orthorhombic Ti<sub>3</sub>Sn / PBEsol / volume: 17.3 Å³ per atom
NiPtO<sub>4</sub> (P-3m1), superlattice, 1/1 stacking / rVV10 / volume: 11.1 Å³ per atom
HfTiN (P2/m) / r2SCAN / volume: 13.9 Å³ per atom
SrFeCoP<sub>2</sub> (I-4m2) / MACE-MPA-0 (machine-learned potential) / volume: 16.4 Å³ per atom
Cr3Ge (Pm-3n) / r2SCAN / volume: 11.7 Å³ per atom
L12 Ni<sub>3</sub>Sn (Pm-3m) / r2SCAN / volume: 12.6 Å³ per atom [experimental value: volume 13.03 Å³/atom (diffraction)]
BaSrOTe (P4/nmm), superlattice, 1/1 stacking / r2SCAN / volume: 29.8 Å³ per atom
CaLaCu2Si2Ge2 (Cm), 2 + 2 superlattice / PBEsol / volume: 18.4 Å³ per atom
GeS<sub>2</sub> (P2<sub>1</sub>/c) / r2SCAN+D3(BJ) / volume: 24.1 Å³ per atom [experimental value: GeS2 (I-42d): volume 22.88 Å³/atom (diffraction)]
Nd2O3 (P-3m1) / PBEsol / volume: 14.5 Å³ per atom [experimental value: Nd2O3 (P321): volume 15.35 Å³/atom (diffraction)]
rocksalt InP / GFN1-xTB (tight binding) / volume: 20.1 Å³ per atom [experimental value: InP (F-43m): volume 25.27 Å³/atom (diffraction)]
LaAg<sub>2</sub>Pb<sub>2</sub> (I4/mmm) / PBEsol / volume: 25.6 Å³ per atom